DFT results

Sn2GeSiO8 (space group C2), +3% uniaxial strain along [100] by DFT (PBEsol) -> lattice parameter along the a axis 7.225 Å, lattice parameter b 7.032 Å, unit cell dimension c 7.629 Å, ρ_calc 3.994 g/cm³, mean nearest-neighbor separation 1.740 Å, shortest center-to-vertex distance in the O coordination polyhedron 1.638 Å
orthorhombic strontium fluoride (SrF2) (space group Pnma, No. 62) by DFT (PBE) -> mean atomic volume 15.4 Å^3/atom [observed: SrF2 (Fm-3m): volume 16.26 Å³/atom (diffraction)]
PbIn2O4 (space group Ama2) by DFT (PBEsol) (remark: doubtful) -> hole effective mass (harmonic mean over directions) 1.929 m_e
tetragonal silver mercury oxide (AgHgO) (space group P4/mmm, No. 123), at 2.5 gigapascals by DFT (PBEsol) -> near-Fermi-level density of states (DOS, window half-width ≈ 0.2 eV) 0.392 states/eV per atom, Fermi-surface average of v_F 5.718 10⁵ m/s
rhombohedral scandium indium gallium oxide (ScInGa2O6) (space group R3, No. 146) by SevenNet-l3i5 (machine-learned potential) -> shear modulus (VRH average) 71.92 GPa, aggregate Young's modulus Y (VRH) 190.2 GPa, single-crystal elastic constant C11 302.7 GPa, single-crystal elastic constant C12 150.8 GPa, single-crystal elastic constant C13 114.9 GPa, single-crystal elastic constant C33 253.6 GPa
HfSn3S8, sheet, -1% biaxial strain in its plane by DFT (PBEsol) -> IP 6.66 eV
trigonal TiSn2S3Se3 (space group P3m1, No. 156), uniaxial strain ε = -1.6% along [1-100] by PBE+D3(BJ) (remark: doubtful: the cells may differ in a second way, such as a distortion that only some of them made, so their differences needn't come from the stated change) -> computed E_g 0.18 eV
tetragonal strontium stannate, uniaxial strain ε = +1.5% along [001] by rigid-ion Morse (force field) -> mean atomic volume 13.5 Å^3/atom [observed: unstrained SrSnO3 (Pnma): volume 13.13 Å³/atom (diffraction)]
cubic Ca3AsSb (space group Pm-3m, No. 221), uniaxial strain ε = -2.4% along [110] by DFT (PBEsol) -> strain energy E_s 3.044 meV atom⁻¹, uniaxial normal stress (compression negative) -1.248 GPa
alpha-quartz silicon dioxide (space group P3_221, No. 154), (11-20)-plane biaxial strain: -0.75% by PET-MAD-S 1.6 (machine-learned potential) -> mean atomic volume 12.5 Å^3/atom [observed: unstrained SiO2 (P3221): volume 12.57 Å³/atom (diffraction)]
cubic perovskite CaMoO3 (space group Pm-3m, No. 221), at 2 gigapascals by r2SCAN meta-GGA (remark: doubtful) -> near-Fermi-level density of states (DOS, window half-width ≈ 0.2 eV) 0.341 states/eV per atom
brucite-type H2CoO2, (0001)-plane biaxial strain: -0.8% by optB88-vdW -> total magnetic moment per atom 0.60 μ_B/atom
RuCo2Si6 (space group P-3m1), at 5 GPa by DFT-LDA -> near-Fermi-level density of states (DOS, window half-width ≈ 0.2 eV) 0.356 states/eV per atom
trigonal Ir2CoAl intermetallic (space group P3m1, No. 156) by PET-OMat-S (machine-learned potential) -> lowest ω_opt(Γ) (< 0 if imaginary) 82.55 cm^-1
vanadium nickel telluride (VNi3Te8), two-dimensional crystal by r2SCAN meta-GGA (remark: not the ground state; doubtful) -> WF 4.64 eV
hcp ruthenium metal (space group P6_3/mmc, No. 194) by AM05 -> compression modulus 354 GPa [observed: bulk modulus 321 GPa]